Calculated properties

Sr3NiNb2O9 (P-3m1)
functional: r2SCAN+U
calculated Eg^dir: 3.27 eV

MgHgSiS4 (I-4)
functional: HSE06
calculated Eg^dir: 3.66 eV

IrSeBr (P6₃mc, #186)
functional: HSE06
calculated Eg^dir: 2.37 eV

CsKTeBr₄ (Pmmm, #47)
functional: HSE06
calculated Eg^dir: 2.05 eV

ThNH (F-43m)
functional: r2SCANh
calculated Eg^dir: 4.17 eV
ρ: 9.39 g/cm³
energy relative to competing phases: -174 meV per atom

TlAu₄I₅ (P4̄2₁m, #113)
functional: HSE06
calculated Eg^dir: 1.97 eV

Fr₃AlCl₆ (R3̄c, #167)
functional: r2SCAN+rVV10
calculated Eg^dir: 4.83 eV

MoB3P5 (P3m1)
functional: r2SCAN
calculated Eg^dir: 0.95 eV

delafossite CuFeO₂ (R3̄m, #166)
functional: r2SCANh
calculated Eg^dir: 1.70 eV
ρ: 5.56 g/cm³
expt.: density = 5.41 g/cm³ (delafossite)

Cs₂SbF₅ (Cmcm, #63)
functional: HSE06
calculated Eg^dir: 6.32 eV

Na₂GeIrO₆ (P2₁/c, #14)
functional: r2SCAN
calculated Eg^dir: 0.31 eV

Cs₂TlF₅ (C2/m, #12)
functional: HSE06
calculated Eg^dir: 5.27 eV

BaGa₂Sb₂O₇ (R32, #155)
functional: HSE06
calculated Eg^dir: 4.65 eV

Rb₂SeCl₆ (Fm3̄m, #225)
functional: HSE06
calculated Eg^dir: 3.46 eV

LiOH·2H2O (P1)
functional: r2SCAN+D4
calculated Eg^dir: 5.72 eV

Ni(OH)₂ (P3̄m1, #164)
functional: HSE06
calculated Eg^dir: 4.55 eV
ρ: 3.86 g/cm³
expt.: band gap = 3.5 eV (powder, UV-Vis diffuse reflectance edge), density = 3.95 g/cm³ (theophrastite, calculated from X-ray cell)

ThPO3F3 (Pc)
functional: HSE06
calculated Eg^dir: 7.12 eV

NaAu(IO₃)₄ (P1, #1)
functional: HSE06
calculated Eg^dir: 3.63 eV
expt.: band gap = 2.6 eV

RbMn₂AlO₆ (P1, #1)
functional: HSE06
calculated Eg^dir: 4.22 eV

CdGeP₂ chalcopyrite
functional: r2SCANh
calculated Eg^dir: 1.79 eV
ρ: 4.59 g/cm³
energy relative to competing phases: -19 meV per atom
expt.: band gap = 1.7 eV (single crystal, absorption edge and electroreflectance), density = 4.48 g/cm³ (chalcopyrite)

La₃SbSe₃ (P222₁, #17)
functional: HSEsol
calculated Eg^dir: 0.41 eV
calculated band gap with SOC: 0.21 eV
ρ: 6.76 g/cm³
energy relative to competing phases: -4 meV per atom

Li₂MnN₂ (I4̄, #82)
functional: HSE06
calculated Eg^dir: 1.62 eV

CdIn₂Te₂Se₂ (C2, #5)
functional: HSE06
calculated Eg^dir: 1.55 eV

HgZr₂O₄F₂ (C2/m, #12)
functional: r2SCANh
calculated Eg^dir: 4.93 eV
ρ: 7.18 g/cm³
energy relative to competing phases: 31 meV per atom

Li₈SiO₆ (P6₃cm, #185)
functional: HSE06
calculated Eg^dir: 6.46 eV

CeHgV₂O₈ (I4̄m2, #119)
functional: HSE06
calculated Eg^dir: 3.19 eV

NaMnO₂ (I4₁/a, #88)
functional: r2SCAN
calculated Eg^dir: 1.34 eV

BaP₂O₆ (I4̄2d, #122)
functional: HSE06
calculated Eg^dir: 6.95 eV

2H-WSeS
functional: HSE06
calculated Eg^dir: 2.11 eV
expt.: WSeS (alloy, P63/mmc): optical gap = 1.77 eV (1 layer, micro-photoluminescence peak)

Ba₂OsH₆ (Fm3̄m, #225)
functional: HSE06
calculated Eg^dir: 3.42 eV

Y₂O₃ (R3̄, #148)
functional: HSE06
calculated Eg^dir: 5.73 eV
expt.: Y2O3 (Ia-3): band gap = 5.5 eV

LiBF₄ (I4₁/a, #88)
functional: HSE06
calculated Eg^dir: 10.87 eV
ρ: 2.10 g/cm³
energy relative to competing phases: 45 meV per atom
expt.: LiBF4 (orthorhombic): density = 1.967 g/cm³